CaB2O4 in Cccm by DFT-HSE06 -> atomic volume 9.7 Å^3/atom; vs expt.: CaB2O4 (Pccn): volume 10.35 Å³/atom (diffraction)
Cd2Zn3S2Te3 in R3m, at 1 GPa by DFT-r2SCAN -> atomic volume 26.8 Å^3/atom
Rb2CuBi in Cmcm by DFT-r2SCAN -> atomic volume 38.1 Å^3/atom
MgSc2Sn intermetallic in P4/mmm, #123 by PET-OMat-S (machine-learned potential) -> atomic volume 22.4 Å^3/atom
Pd2Cu3In intermetallic in P-62m, #189 by DFT-r2SCAN -> atomic volume 14.3 Å^3/atom
lanthanum aluminum germanide in I41md, #109 by BEEF-vdW -> atomic volume 23.8 Å^3/atom; vs expt.: volume 23.23 Å³/atom (diffraction)
hcp iridium in P63/mmc, #194, (11-20) plane strained biaxially by +1.2% by MEAM (force field) -> atomic volume 14.4 Å^3/atom; vs expt.: unstrained Ir (Fm-3m): volume 14.15 Å³/atom (diffraction)
Cu2ZnSiS2Se2 in Fmm2, #42 by SevenNet-l3i5 (machine-learned potential) -> atomic volume 20.0 Å^3/atom
Ti4FeS4 (titanium iron sulfide) in I4/m, #87 by DFT-HSE06 -> atomic volume 15.5 Å^3/atom
Ba4SeS2Te in Pmmm, #47 by DFT-PBEsol -> atomic volume 35.2 Å^3/atom
barium calcium tungstate in I4/m, #87 by MS-PBEl -> atomic volume 15.3 Å^3/atom; vs expt.: volume 14.81 Å³/atom (diffraction)
mercury(II) fluoride in Pnma, #62 by PET-OMAD-S+D3(BJ) (machine-learned potential) -> atomic volume 12.6 Å^3/atom; vs expt.: HgF2 (Fm-3m): volume 14.17 Å³/atom (diffraction)
ordered In0.5Ga0.5Sb in P3m1, #156 by DFT-PBEsol -> atomic volume 31.6 Å^3/atom
wurtzite boron phosphide in P63mc, #186, uniaxial strain ε = -0.8% along [0001] by GFN1-xTB (tight binding) -> atomic volume 11.9 Å^3/atom; vs expt.: unstrained BP (F-43m): volume 11.77 Å³/atom (diffraction)
Al2WO6 in P-31m, at 7.5 GPa by DFT-PBEsol -> atomic volume 9.1 Å^3/atom
Co2PtPdSi2 (cobalt platinum palladium silicide) in P4mm, #99, uniaxial strain ε = +0.75% along [110] by vdW-DF-cx -> atomic volume 12.5 Å^3/atom
cubic perovskite barium metasilicate by AFQMC -> atomic volume 10.8 Å^3/atom
ZrTiCoPd intermetallic in P4mm, #99 by SevenNet-l3i5 (machine-learned potential) -> atomic volume 16.2 Å^3/atom
Rh5Cd intermetallic in P4/mmm, #123, uniaxial strain ε = -1.2% along [110] by r²SCAN+rVV10 -> atomic volume 14.3 Å^3/atom
cobalt disilicide in I4/mcm, #140 by DFT (LDA) -> atomic volume 11.7 Å^3/atom; vs expt.: CoSi2 (Fm-3m): volume 12.87 Å³/atom (diffraction)
TiPtSi (titanium platinum silicide) in P63mc, #186 by AM05 -> atomic volume 14.9 Å^3/atom
BaAl2Ge2 (barium aluminum germanide) in Fmmm, #69 by BEEF-vdW (remark: doubtful: it relaxed to a cell whose proportions differ from the given one's by over 8%) -> atomic volume 24.1 Å^3/atom; vs expt.: BaAl2Ge2 (I4/mmm): volume 23.56 Å³/atom (diffraction)
bcc platinum by DFT-r2SCAN -> atomic volume 15.5 Å^3/atom; vs expt.: Pt (Fm-3m): volume 15.08 Å³/atom (diffraction)
chromium trichloride in R-3c, #167 by r²SCANh -> atomic volume 20.6 Å^3/atom; vs expt.: CrCl3 (P3212): volume 22.60 Å³/atom (diffraction)
Sr6Bi3IBr2 in C2/m, #12 by DFT-HSE06 -> atomic volume 39.5 Å^3/atom
ordered K0.5Li0.5F in R-3m, #166 by DFT-PBEsol -> atomic volume 20.2 Å^3/atom
Ag3CuCl4 (silver copper chloride) in I-42m, #121 by DFT-HSE06 -> atomic volume 25.6 Å^3/atom
Y2BiSbO8 in Cmmm, #65 by PET-OMAD-S (machine-learned potential) -> atomic volume 13.8 Å^3/atom
Ta2Nb3Mn in R-3m by DFT-PBEsol -> atomic volume 16.8 Å^3/atom
Cd4Al2PNO4 in Cm, #8 by DFT-r2SCAN -> atomic volume 15.3 Å^3/atom
Hf2C (hafnium carbide) in P42/mnm, #136 by SCAN -> atomic volume 16.0 Å^3/atom
Na5LiO6 (sodium lithium oxide) in R32, #155 by DFT-r2SCAN -> atomic volume 12.0 Å^3/atom